First-principles data

[optB88-vdW] ordered Cs0.75Rb1.25S (Pm, #6): computed minimum direct band gap = 1.876 eV
[vdW-DF3-opt1] AgAlTe2 (P4_2/m, #84): computed minimum direct band gap = 1.961 eV; vs measured: AgAlTe2 (I-42d): band gap = 2.35 eV
[LDA] TiSi2C3 (P3m1): computed minimum direct band gap = 1.119 eV
[GGA-PBEsol] ordered Al0.8Ga0.2N (Immm, #71): computed minimum direct band gap = 3.350 eV
[r²SCAN] YIn4N5 (I-4m2, #119): computed minimum direct band gap = 0.515 eV
[HSE] GeSi3O8 (C2/m): computed minimum direct band gap = 6.173 eV
[HSE] FeSi-type RuSi: computed minimum direct band gap = 0.944 eV; vs measured: band gap = 0.26 eV (electrical transport)
[ωB97X] Al2NP (Pmc21), -3% biaxial strain in the (010) plane: computed minimum direct band gap = 6.277 eV
[rev-vdW-DF2] ScMoN3 (Cmcm), on the lattice of YMoN3: computed minimum direct band gap = 0.668 eV
[HSE] K3In2Br5 (I4/mmm, #139): computed minimum direct band gap = 2.411 eV
[HSE] KNaLiP (R3m): computed minimum direct band gap = 0.771 eV
[HSE06+D3(BJ)] Sn3SeS5 (R3, #146): computed minimum direct band gap = 2.218 eV, reciprocal of the direction-averaged inverse hole effective mass = 0.736 m0
[revM06] Na6B2AsP3 (R3): computed minimum direct band gap = 4.139 eV
[DD-RSH-CAM] BeHgS2 (P-4m2): computed minimum direct band gap = 2.288 eV
[HSE06+D3(BJ)] LiCuHfBr6 (R3, #146), +0.75% shear, axes [1-100] and [0001]: computed minimum direct band gap = 3.560 eV, strain-induced change in total energy = 0.032 meV/atom, shear stress = 0.048 GPa
[HLE17] ordered Ge0.25Sn0.75O (Amm2, #38): computed minimum direct band gap = 2.544 eV
[r²SCAN] Ge3S4Se2 (P3m1): computed minimum direct band gap = 0.856 eV
[DD-RSH-CAM] YAuO2 (R-3m, #166): computed minimum direct band gap = 4.423 eV, median of the energy distribution of optical transitions = 8.495 eV
[HSE] Li3N (Pm-3m, #221), +3% strain applied along the [001] axis: computed minimum direct band gap = 2.461 eV
[M08-SO] wurtzite ZnTe (P63mc): computed minimum direct band gap = 3.708 eV; vs measured: ZnTe (P63mc): band gap = 2.3 eV (nanostructure, micro-photoluminescence of single nanowires at room temperature)
[r²SCAN+D3(BJ)-ATM] BaZrSb2O8 (P-3m1, #164): computed minimum direct band gap = 3.364 eV
[LC-ωPBE] CaZrN2 (R-3m, #166), at 1.5 GPa: computed minimum direct band gap = 7.256 eV
[HSE] TiSn3C4 (P3m1, #156): computed minimum direct band gap = 2.560 eV
[HSE] PbSe2 (I4/mcm): computed minimum direct band gap = 0.811 eV
[HSE] CsLiPtF6 (P312), on the lattice of RbLiPtF6: computed minimum direct band gap = 4.981 eV
[TASK] BaMg2O3 (Immm), at 4 GPa: computed minimum direct band gap = 5.076 eV
[r²SCANh] MgAg2GeS4 (I-42m): computed minimum direct band gap = 1.996 eV
[CAM-B3LYP] BeMg3Te4 (Cm): computed minimum direct band gap = 5.947 eV
[HLE16] In3Al2P4As (Imm2): computed minimum direct band gap = 1.621 eV
[GGA-PBEsol] Ga2O3 (R3m, #160), under biaxial strain of -1% in the (0001) plane: computed minimum direct band gap = 2.146 eV; vs measured: unstrained Ga2O3 (β, C2/m): smallest direct gap = 4.9 eV (ARPES)
[DD-RSH-CAM] AlN (F-43m), +4.5% uniaxial strain along [001], other dimensions held: computed minimum direct band gap = 5.729 eV; vs measured: AlN (F-43m): smallest direct gap = 5.93 eV (film, spectroscopic ellipsometry)
[DSH+SOC] B3 BeSe, under biaxial strain of +0.5% in the (001) plane: computed minimum direct band gap = 5.748 eV; vs measured: unstrained BeSe (zincblende, F-43m): smallest direct gap = 5.5 eV (direct gap at zone centre)